{"formula": "ordered Cs0.25K0.25Na0.5MgP", "sg": "I4mm, tetragonal", "xc": "mBJ", "electron effective mass m* [m_e]": 0.37}
{"formula": "CoIrRu", "sg": "P3m1, trigonal", "case": "pressurized to 4 GPa", "xc": "LAK", "remark": "doubtful", "atomic volume [Å³ per atom]": 13.4}
{"formula": "Cd2Mn", "sg": "P4/mmm, tetragonal", "case": "fixed MnAl2 cell", "xc": "GGA-PBEsol", "mean density of states in a window of roughly ±0.2 eV centred on E_F [states/eV per atom]": 0.864, "degree of spin polarisation around E_F [%]": -51.73, "VRH shear modulus G [GPa]": 77.63, "Young's modulus (Voigt–Reuss–Hill average) [GPa]": 209.3, "c11 [GPa]": 390.4, "c12 [GPa]": 98.35}
{"formula": "ordered Mg0.25Zn0.75O", "sg": "Pmc21, orthorhombic", "case": "under +3% shear between [010] and [001]", "xc": "HSE", "theoretical minimum direct energy gap [eV]": 3.017, "experiment": "Mg0.25Zn0.75O (alloy, P63mc): band gap 3.83 eV (film, optical absorption)"}
{"formula": "C3H5N3O4", "sg": "Cc", "xc": "rVV10", "atomic volume [Å³ per atom]": 9.3, "experiment": "volume 9.47 Å³/atom (173 K, diffraction)"}
{"formula": "Au2Ni5Sb", "sg": "I4/mmm, tetragonal", "xc": "HSE", "remark": "doubtful: it relaxed to a cell whose proportions differ from the given one's by over 8%", "lowest optical-branch frequency at the BZ center (negative for an imaginary mode) [cm-1]": 83.41}
{"formula": "Ti2NbCo3", "sg": "Amm2", "case": "at 10 GPa", "xc": "GGA-PBEsol", "atomic volume [Å³ per atom]": 12.6}
{"formula": "AlAs2In2N", "sg": "P-3m1, trigonal", "xc": "GGA-PBEsol", "K_0 [GPa]": 95}
{"formula": "BiO4Sc", "sg": "Cmmm, orthorhombic", "case": "under biaxial strain of -0.5% in the (010) plane", "xc": "GW (G0W0@HSE06)", "theoretical electronic band gap [eV]": 2.54}
{"formula": "LaNb2Al4", "sg": "I4/mmm", "xc": "r²SCAN", "formation energy from the elements [eV atom⁻¹]": -0.40}
{"formula": "BiCsO5Sr2", "sg": "Immm, orthorhombic", "case": "fixed RbSr2BiO5 cell", "xc": "LMBJ", "theoretical electronic band gap [eV]": 2.79}
{"formula": "Fe4GaN2Zn", "sg": "P-6m2, hexagonal", "xc": "r²SCAN", "mean density of states in a window of roughly ±0.2 eV centred on E_F [states/eV per atom]": 0.423, "degree of spin polarisation around E_F [%]": -6.45, "max. atomic spin moment m_s [μB]": 2.708}
{"formula": "Fe12Si5", "sg": "R32", "xc": "GGA-PBEsol", "magnetization M [Bohr magnetons per atom]": 1.24}
{"formula": "Mo2ReS8V", "sg": "Imm2, orthorhombic", "case": "under biaxial strain of +2.4% in the (010) plane", "xc": "PET-OMat-S+D3(BJ) (machine-learned potential)", "atomic volume [Å³ per atom]": 17.8}
{"formula": "LaPd6Pb", "sg": "P4/mmm", "xc": "HSE", "remark": "doubtful: it includes the strain energy of another functional's geometry", "formation energy from the elements [eV atom⁻¹]": -0.74}
{"formula": "AlAs4Ga5P2", "sg": "Pmm2, orthorhombic", "case": "under +5.4% shear between [010] and [001]", "xc": "optB88-vdW", "remark": "doubtful", "electron effective mass m* [m_e]": 0.06}
{"formula": "Ti3Mo5", "sg": "Cmmm", "xc": "EAM (force field)", "atomic volume [Å³ per atom]": 16.2}
{"formula": "CuGaSb", "sg": "I4mm, tetragonal", "xc": "rVV10", "formation energy from the elements [eV atom⁻¹]": 0.19}
{"formula": "La3Pd4Hg4", "sg": "Immm", "xc": "GGA-PBEsol", "atomic volume [Å³ per atom]": 22.5}
{"formula": "Au3Mn2", "sg": "I4/mmm, tetragonal", "xc": "revTPSS", "mean density of states in a window of roughly ±0.2 eV centred on E_F [states/eV per atom]": 0.407, "degree of spin polarisation around E_F [%]": -23.88, "max. atomic spin moment m_s [μB]": 3.926}
{"formula": "Ir7Ni3", "sg": "C2/m, monoclinic", "xc": "r²SCAN", "remark": "doubtful", "magnetization M [Bohr magnetons per atom]": 0.44}
{"formula": "In4AlP4Sb", "sg": "Imm2", "case": "at 4 GPa", "xc": "r²SCAN", "optical absorption threshold at 10 per micron [eV]": 2.508, "reflectance R at λ = 589 nm [%]": 31.60, "n(589 nm)": 3.549, "imaginary refractive index (193 nm)": 2.585}
{"formula": "Ge2Hf2Ru", "sg": "P4/mbm, tetragonal", "xc": "HSE", "theoretical electronic band gap [eV]": 0.00}
{"formula": "CuInSn", "sg": "F-43m, cubic", "case": "under uniaxial strain of +2% in the [100] direction, other dimensions fixed", "xc": "r²SCAN", "mean density of states in a window of roughly ±0.2 eV centred on E_F [states/eV per atom]": 0.349, "avg. Fermi velocity v_F [10⁵ m/s]": 11.81}
{"formula": "Al2Te3", "sg": "Imm2, orthorhombic", "case": "fixed Ga2Te3 cell", "xc": "r²SCAN", "VRH shear modulus G [GPa]": 17.67, "Young's modulus (Voigt–Reuss–Hill average) [GPa]": 43.82, "VRH Poisson's ratio": 0.240, "polycrystalline longitudinal sound velocity [km/s]": 3.388, "isotropic aggregate V_S [km/s]": 1.982}
{"formula": "As6MoNb3", "sg": "Cm, monoclinic", "case": "pressurized to 9 GPa", "xc": "HSE", "theoretical electronic band gap [eV]": 0.00}
{"formula": "ordered Na0.5Li0.5SnCl3", "sg": "R3, rhombohedral", "xc": "r²SCAN", "theoretical minimum direct energy gap [eV]": 4.108}
{"formula": "AsGeRu2Sr", "sg": "Fmm2, orthorhombic", "case": "ordered variant in Fmm2", "xc": "GGA-PBEsol", "remark": "doubtful: it relaxed to a cell whose proportions differ from the given one's by over 8%", "mean density of states in a window of roughly ±0.4 eV centred on E_F [states/eV per atom]": 0.486, "energy relative to the ordered I4mm structure [meV atom⁻¹]": 0.749}
{"formula": "Hg3Mg2S6Zn", "sg": "P3m1, trigonal", "case": "pressurized to 0.5 GPa", "xc": "GGA-PBEsol", "electron effective mass m* [m_e]": 0.09}
{"formula": "Cu3Se2", "sg": "R32, rhombohedral", "xc": "SCAN", "mean density of states in a window of roughly ±0.2 eV centred on E_F [states/eV per atom]": 0.850}
{"formula": "AgBiSn", "sg": "P-43m, cubic", "xc": "HSE", "theoretical electronic band gap [eV]": 0.00}
{"formula": "GePt", "sg": "P63/mmc, hexagonal", "xc": "PET-OMat-S (machine-learned potential)", "atomic volume [Å³ per atom]": 17.7, "experiment": "GePt (Pnma): volume 16.14 Å³/atom (diffraction)"}